First-principles data

GAM run on ScPt, (110) surface slab, thickness of about 14 Å, with substitution of the outermost Pt by Pd finished: near-Fermi-level density of states (DOS, window half-width ≈ 0.2 eV) = 0.721 states/eV per atom
WC run on monoclinic Cu2Ga2Te3S (space group C2, no. 5) (remark: doubtful: it includes the strain energy of another functional's geometry) finished: ΔH_f = -0.32 eV/atom
PET-OMAD-S (machine-learned potential) run on fluorite-type cobalt disilicide (space group Fm-3m, no. 225), Si-site W (W_{Si}), site fraction 1/16 finished: substitution energy = 1.14 eV
PET-MAD-S 1.6 (machine-learned potential) run on BaCa2Au2 (space group Cmc21) (remark: without LO-TO splitting) finished: top zone-centre optical mode = 204 1/cm
SevenNet-l3i5 (machine-learned potential) run on monoclinic Ca3Zn2As4 (space group C2/m, no. 12) finished: atomic volume = 22.8 A^3/atom
PET-OMat-S+D3(BJ) (machine-learned potential) run on rhombohedral Zn3TlInSe6 (space group R3, no. 146) finished: G_VRH = 20.25 GPa, Hill Young's modulus E_H = 52.15 GPa, C11 = 74.57 GPa, C12 = 33.15 GPa, C13 = 17.96 GPa, C33 = 81.07 GPa
HSE06+D3 run on trigonal InGaTe2 (space group P3m1, no. 156), isolated sheet, number of layers: 1 finished: average nearest-neighbor distance = 2.690 angstrom, thickness d from the bottommost to the topmost atom = 5.270 angstrom, unit-cell parameter a = 4.189 angstrom
TASK run on rock-salt ScN (space group Fm-3m), Lu substituting for Sc, 1 in 16 finished: calculated maximum bandgap in the neighbourhood of the Fermi energy = 0.759 eV, calculated ε(lowest unoccupied) − ε(highest occupied) = 0.759 eV [expt.: undoped ScN (Fm-3m): band gap 0.9 eV]
HISS run on tetragonal TaMn4Al3(110) surface (space group P4/mmm, no. 123), t_film = 10.6 Å finished: E_vac − E_F = 4.39 eV
OFR2 run on cubic TiNb3CN3 (space group Pm-3m, no. 221), C-site S (S_{C}), site fraction 1/4 finished: near-Fermi-level density of states (DOS, window half-width ≈ 0.4 eV) = 0.425 states/eV per atom
hybrid DFT (HSE06) run on A15 Nb3Ge (space group Pm-3n) finished: near-Fermi-level density of states (DOS, window half-width ≈ 0.4 eV) = 0.888 states/eV per atom
v2-sregTM run on Ti2TaSn (space group P4/mmm), neutral Ta-on-Ti antisite, 32-atom cell finished: near-Fermi-level density of states (DOS, window half-width ≈ 0.4 eV) = 0.795 states/eV per atom
r²SCAN+D4 run on AsSeCl (space group P63mc), sheet, 1 layer finished: cleavage energy E_cl = 0.27 J m⁻²
hybrid DFT (HSE06) run on trigonal InAl5P3Sb3 (space group P3m1, no. 156), In-site Cd (Cd_{In}), site fraction 1/4 (remark: doubtful) finished: net spin magnetisation per cell = 0.000 Bohr magnetons, largest local magnetic moment (spin contribution) = 0.000 Bohr magnetons
DD-RSH-CAM run on orthorhombic strontium orthostannate (Sr2SnO4) (space group Cmce, no. 64), Sn-site Nb (Nb_{Sn}), site fraction 1/4 finished: calculated maximum bandgap in the neighbourhood of the Fermi energy = 3.486 eV, calculated ε(lowest unoccupied) − ε(highest occupied) = 3.012 eV, net spin magnetisation per cell = 1 Bohr magnetons, largest local magnetic moment (spin contribution) = 0.570 Bohr magnetons [expt.: undoped Sr2SnO4 (Cmce): optical gap 4.6 eV (roughly, at an unstated temperature, by optical absorption)]
rVV10 run on monoclinic Nb2Mo3Se10 (space group Cm, no. 8), isolated sheet, number of layers: 1 finished: electron affinity = 5.38 eV
DFT (PBEsol) run on tetragonal terbium oxytelluride (Tb2O2Te) (space group I4/mmm, no. 139) finished: near-Fermi-level density of states (DOS, window half-width ≈ 0.2 eV) = 3.238 states/eV per atom, spin polarization near the Fermi level = -100 %, largest local magnetic moment (spin contribution) = 5.788 Bohr magnetons
DFT (PBEsol) run on monoclinic InAlTe3 (space group P21/c, no. 14) finished: atomic volume = 33.3 A^3/atom
DFT (r2SCAN) run on Pb4GeTe5 (space group R-3m), (11-20) surface, 6.7 Å film finished: average nearest-neighbor distance = 3.022 angstrom, film thickness t from the outermost nuclear positions = 4.563 angstrom, minimum atomic pair distance r_min = 2.898 angstrom
DFT (r2SCAN) run on rhombohedral Sc3BSn (space group R-3m, no. 166), Sn-site Sb (Sb_{Sn}), site fraction 1/7 finished: substitution energy = -0.55 eV
OFR2 run on tetragonal InSn2 (space group I4/mmm, no. 139) (remark: doubtful) finished: mean Fermi velocity ⟨v_F⟩ = 10.72 10⁵ m/s
DFT (PBEsol) run on orthorhombic GaAl3Sb4 (space group Amm2, no. 38), Sb-site As (As_{Sb}) (next to 4 Al), site fraction 1/16 finished: substitution energy = -0.51 eV
DFT (r2SCAN) run on Ti3Ir2NiGa3 (space group P-62m), (10-10) surface, 12.3 Å film finished: average nearest-neighbor distance = 2.525 angstrom, film thickness t from the outermost nuclear positions = 10.45 angstrom, minimum atomic pair distance r_min = 2.420 angstrom
DFT (PBEsol) run on tetragonal Mg4PtCu (space group I422, no. 97) finished: near-Fermi-level density of states (DOS, window half-width ≈ 0.4 eV) = 0.397 states/eV per atom